First-principles data

Mn2Ni2Sb (P3m1) by r2SCAN => energy given off on taking up N2 1.51 eV per molecule, mass that the first step takes up as N2 1.8 %
Y3Ni2CuAl3 (P-62m) by r2SCAN => formation energy -0.54 eV/atom
Mg3Ti4V2N9 (I41/a) by r2SCAN => largest atomic moment 1.29 μB, magnetisation 0.00 T, size of the spin polarisation at Fermi level 0.0 %, lead of parallel spins over the best other order -93 meV per magnetic atom
AgLaO2 (R-3m) by PBEsol => density 6.11 g/cm³
V2Pt3 (I4/mmm) by LDA => density 16.63 g/cm³, states at Fermi level 0.65 per eV per atom
Nb2SeI6 (C2/c) by HSE06 => calculated least direct gap 1.44 eV
LiScPd2 (Fm-3m) by r2SCAN => formation energy -0.72 eV/atom
Cs2NiI4 (I4/mmm) by r²SCAN+U => magnetic moment 0.00 μB/atom
MoSb2O6 (Fmm2) by r²SCANh => calculated band gap 3.16 eV
RbTlF2 (R-3m) by r2SCAN => magnetic moment 0.00 μB/atom
RbSrLaI6 (P312) by HSE06 => calculated band gap 4.47 eV
LiNiO2 (P21/c) by r²SCAN+U+rVV10 => formation energy -1.50 eV/atom [experimental value: LiNiO2 (R-3m): formation enthalpy = -593.2 kJ/mol (powder, 298 K, high-temperature oxide melt drop solution calorimetry)]
RbAgCuF6 (C2/c) by a study of an altermagnet's splitting in HSE06 (with r²SCAN's k-mesh correction) (remark: from a coarse k-mesh) => mean altermagnetic splitting in HSE06 0.030 eV
CuBr (Fddd) by r2SCAN => magnetic moment 0.00 μB/atom
Nb2V4ZnAl (R-3m) by r2SCAN => density 6.51 g/cm³, cohesive energy 4.75 eV/atom, states at Fermi level 1.19 per eV per atom
RhPdAl2 (Fm-3m) by r2SCAN => density 7.96 g/cm³, energy above competing phases 72 meV/atom, cohesive energy 5.16 eV/atom, states at Fermi level 0.52 per eV per atom
ZnAlAsTe (Pmn21) by DD-r²SCANH with spin-orbit coupling => excess of the least direct gap over the band gap by DD-r2SCANH 0.00 eV
YMgFe2S4 (Ima2) by r2SCAN => density 4.13 g/cm³, energy above competing phases 182 meV/atom, cohesive energy 4.57 eV/atom
cubic BaSnO3 (Pm-3m) by a fit to the RPA's screening (on r²SCAN's bands) => inverse range of the screening 1.45 Å⁻¹
UIrPN (P4/nmm) by r2SCAN => density 12.69 g/cm³, energy above competing phases 266 meV/atom, cohesive energy 6.21 eV/atom, states at Fermi level 0.69 per eV per atom
Fe8Rh3Al (Imm2) by r2SCAN => energy above competing phases 36 meV/atom, cohesive energy 5.04 eV/atom, states at Fermi level 0.40 per eV per atom
Na2AgAuS2 (C2/c) by PBEsol => density 5.11 g/cm³
HfWIr2Si2 (P21/m) by r2SCAN => volume 14.8 Å³/atom
Na3Ac2Ta3O12 (R-3) by HSE06 => calculated band gap 4.69 eV
K2AuP (Cmcm) by r²SCAN+rVV10 => calculated band gap 1.11 eV
NaMnTiF6 (P321) by r2SCAN (remark: the magnetic order is undecided) => largest atomic moment 4.25 μB, magnetisation 0.07 T, lead of parallel spins over the best other order -1 meV per magnetic atom
AgBiO2 (P21/m) by r2SCAN => density 7.96 g/cm³, energy above competing phases 66 meV/atom, cohesive energy 3.51 eV/atom
CsTl3F4 (Pm) by G0W0 with spin-orbit coupling => calculated band gap 5.08 eV
Er2HgSb2 (P4/nmm) by r2SCAN => volume 28.0 Å³/atom
NaCrH4 (P21) by HSE06 => calculated band gap 3.78 eV
LiMnPdSn (F-43m) by PBE => volume 16.1 Å³/atom
Th6InAlC2 (Fm-3m) by r2SCAN => formation energy -0.33 eV/atom